Calculated properties

According to r2SCAN+rVV10, Rb2ThBr2Cl4 [I4/mmm] has a volume of 33.3 Å^3/atom. At the DFT (r2SCAN) level, V2NbGe6 [C222] shows a volume of 15.1 Å^3/atom. According to DFT (r2SCAN), MnCrVTi [P4mm] has a volume of 13.9 Å^3/atom. According to DFT (r2SCAN), AlHfPt2 [P63/mmc] has a volume of 16.9 Å^3/atom. According to DFT (r2SCAN), Ga3Au2PtMg3 [P-62m] has a volume of 17.4 Å^3/atom. According to DFT (r2SCAN), Pt2PdGe4 [C2/m] has a volume of 17.3 Å^3/atom. At the r2SCAN+U+rVV10 level, NiRa2Cl6 [Fm-3m] shows a volume of 25.2 Å^3/atom. Experiment gives Ga3Hf2 (Fdd2) a volume of 17.53 Å³/atom (diffraction). According to DFT (r2SCAN), Ga3Hf2 [P4/m] has a volume of 17.7 Å^3/atom. At the DFT (r2SCAN) level, SnAlNb6 [Amm2] shows a volume of 18.1 Å^3/atom. According to DFT (r2SCAN), AlZr2Sb3 [P-4m2] has a volume of 22.7 Å^3/atom. At the r2SCAN+rVV10 level, CsLaTeCl2 [Cmcm] shows a volume of 38.8 Å^3/atom. At the DFT (r2SCAN) level, InAu6Ag [Amm2] shows a volume of 17.9 Å^3/atom. According to DFT (r2SCAN), Cu2Pd2Ti [C2/m] has a volume of 13.7 Å^3/atom. According to DFT (r2SCAN), HfNbFeSi2 [C2/m] has a volume of 14.9 Å^3/atom. According to DFT (r2SCAN), AlPt5Y [P4/mmm] has a volume of 16.8 Å^3/atom. At the DFT (r2SCAN) level, Sn4CaBa [F-43m] shows a volume of 30.6 Å^3/atom. According to r2SCAN+U, MnCuNa2O4 [P2/m] has a volume of 10.9 Å^3/atom. At the DFT (r2SCAN) level, Zn5Au3Ti [P63/mcm] shows a volume of 15.6 Å^3/atom. According to DFT (r2SCAN), AuLa2 [I4/mcm] has a volume of 31.5 Å^3/atom. At the DFT (r2SCAN) level, CuPd6Rh [P4/mmm] shows a volume of 14.5 Å^3/atom. At the r2SCAN+rVV10 level, NaGe3As3 [Pmc21] shows a volume of 24.2 Å^3/atom. In experiments on MnSb2O6 (P321), the volume is 11.73 Å³/atom (diffraction). At the r2SCAN+U level, MnSb2O6 [C2/m] shows a volume of 11.8 Å^3/atom. At the r2SCAN+rVV10 level, K2RbCs3I6 [C2/m] shows a volume of 50.4 Å^3/atom. According to DFT (r2SCAN), AuMn2N [P63/mmc] has a volume of 12.9 Å^3/atom. At the r2SCAN+U level, WGaRb2F6 [Fm-3m] shows a volume of 18.4 Å^3/atom. According to DFT (r2SCAN), GaZnCu [F-43m] has a volume of 15.5 Å^3/atom. According to DFT (r2SCAN), Tc2La2O7 [Fd-3m] has a volume of 13.4 Å^3/atom. At the DFT (r2SCAN) level, NaPt2S3 [P63mc] shows a volume of 20.6 Å^3/atom. According to r2SCAN+rVV10, K8AuI3Br4 [R-3m] has a volume of 38.0 Å^3/atom. According to r2SCAN+rVV10, Sr6BiP2I3 [C2/m] has a volume of 36.2 Å^3/atom. As measured, C12H32N2O9 (C2) has a volume of 8.25 Å³/atom (120 K, diffraction). At the r2SCAN+rVV10 level, C12H32N2O9 [C2] shows a volume of 7.8 Å^3/atom. According to DFT (r2SCAN), IrSrO3 [P-1] has a volume of 12.6 Å^3/atom.